DFT results

formula, symmetry, system, method, remark, result, observed
Ba₂LaRuO₆, P-1, -, MACE-MPA-0+D3(BJ) (machine-learned potential), not the ground state, average volume per atom 15.8 A^3/atom, volume = 15.59 Å³/atom (diffraction)
Ti4AsInN2, P-6m2, -, PBEsol, -, second-order elastic constant C33 302.7 GPa; second-order elastic constant C44 120.9 GPa; ν_H 0.237; longitudinal wave speed c_L in a polycrystal 6.905 km/s; polycrystalline transverse sound velocity 4.054 km/s; θ_D from elastic constants 564.5 K, -
AgMg₄Zn, Cmmm, -, MACE-MPA-0 (machine-learned potential), -, average volume per atom 19.8 A^3/atom, -
AgGaSe₂O₈, C2/m, -, HSE06, -, theoretical band-gap energy 3.17 eV, -
Na₂LaBiSe₃S, Pm, -, optB88-vdW, -, average volume per atom 27.4 A^3/atom, -
PtSSe, C2/m, +2.4% biaxial strain in the (100) plane, rev-vdW-DF2, -, E_strain 13.67 meV atom⁻¹; avg. in-plane stress (+ = tension) 4.149 GPa, -
MnZnCl2, C2/m, -, HSE06, doubtful: it relaxed to a cell whose proportions differ from the given one's by over 8%, magnetic moment 0.00 μ_B/atom, -
Pd₄Ni, I4/mmm, +2% uniaxial strain along [110], HSE06, -, theoretical band-gap energy 0.00 eV, -
CsMg₄P₂As, P4/mmm, -, SCAN, -, theoretical minimum direct band gap 1.825 eV, -
Cs₄Au₂SbP, Amm2, -, PBEsol, -, lowest optical phonon frequency at Γ (imaginary shown as negative) 27.44 cm-1, -
Si₂CGe, P6₃mc, -1.5% biaxial strain in the (0001) plane, r2SCAN, -, strain perpendicular to the (0001) plane 0.655 %, -
La2PdCuZn4, Amm2, -, PBEsol, -, K_0 81 GPa, -